When bulk CdTe (phase not stated) is measured, the band gap is 1.5 eV (bulk crystal). When the (010) surface plane of cadmium(II) telluride (Pbca) (slab thickness = 9.2 Å) is calculated with DFT-LDA, the calculated VBM–CBM gap is 1.5 eV. When TaRh<sub>2</sub>Ga (P4/mmm) is calculated with HSE03+SOC, the near-Fermi-level density of states (DOS, window half-width ≈ 0.2 eV) is 0.405 states/eV per atom and the ⟨v<sub>F</sub>⟩ is 6.920 10⁵ m/s. In experiments on SrI2 (Pbca), the volume is 41.18 Å³/atom (diffraction). When strontium diiodide (R-3m) is calculated with DFT-LDA, the cell volume per atom is 42 A^3/atom. We ran r²SCAN+SOC on a neutral scandium-site vacancy in YScPd<sub>2</sub> (Fm-3m) (32-atom supercell, elemental reference states) and found that its energy of formation is 1.6 eV. We ran r²SCAN+D3(BJ)-ATM+SOC on a neutral aluminum antisite on the arsenic site in ordered In<sub>0.5</sub>Al<sub>0.5</sub>P<sub>0.5</sub>As<sub>0.5</sub> (P-4m2) (32-atom supercell, elemental reference states) and found that its energy of formation is 3.3 eV. We ran HSE03 on the (100) surface plane of Sc<sub>5</sub>GeTe<sub>4</sub> (I4/m) (slab thickness = 4.6 Å) and found that its vacuum work function is 3.5 eV. When a substitutional gallium impurity at the aluminum site in L21 ScPd<sub>2</sub>Al (1 in every 8 substituted) is calculated with HSE06 hybrid DFT (remark: doubtful: it includes the strain energy of another functional's geometry), the energy of substitution is 0.2 eV. When zinc indium selenide (P-42m) is calculated with r2SCAN meta-GGA, the arithmetic mean of the Voigt and Reuss shear moduli is 21.51 GPa, the isotropic Young's modulus in the Voigt–Reuss–Hill (VRH) scheme is 54.83 GPa, the elastic stiffness c11 is 57.95 GPa, the elastic stiffness c12 is 32.28 GPa, the elastic stiffness c13 is 32.04 GPa and the elastic stiffness c33 is 56.05 GPa. We ran r2SCAN meta-GGA on the (11-20) surface plane of Co<sub>3</sub>Ni<sub>2</sub> (R-3m) (slab thickness = 6.1 Å) and found that its total magnetic moment per atom is 1.4 μB per atom. When a film, in (110) orientation, of HfTi<sub>2</sub>Se (slab thickness of about 10 Å, surface indexed in the ordered cell) is calculated with PBEsol+DMFT, the largest long-lived d-shell local moment in the paramagnetic state is 0.296 μ_B, the maximum instantaneous local moment of a d shell is 1.696 μ_B and the QP mass enhancement is 1.203. When a neutral copper-site vacancy in Sr<sub>3</sub>Rh<sub>7</sub>Cu<sub>2</sub> (C2/m) (36 atoms/cell) is calculated with r2SCAN meta-GGA, the near-Fermi-level density of states (DOS, window half-width ≈ 0.4 eV) is 1.067 states/eV per atom. When a neutral Hf vacancy in SnHf2MoS8 (C2/m) (24-atom cell, from the pure elements) is calculated with r2SCAN meta-GGA, the energy of formation is 7.2 eV. When a substitutional gallium impurity at the aluminum site in Ti<sub>2</sub>WAl (P4/mmm) (1 in every 8 substituted) is calculated with DFT (PBEsol), the energy of substitution is -0.2 eV. We ran HSE06 hybrid DFT on a substitutional cesium impurity at the rubidium site in rubidium triiodide (Pnma) (1 in every 8 substituted) and found that its calculated largest E<sub>g</sub> near the Fermi energy is 2.708 eV and its calculated ε(lowest unoccupied) − ε(highest occupied) is 2.708 eV. We ran HSE12s on Y<sub>4</sub>HfN<sub>5</sub> (I4/m) and found that its calculated VBM–CBM gap is 0.0 eV. When Zr<sub>3</sub>Au (P4/mmm) is calculated with MS-B86bl (remark: doubtful: it includes the strain energy of another functional's geometry), the heat of formation is -0.4 eV atom⁻¹.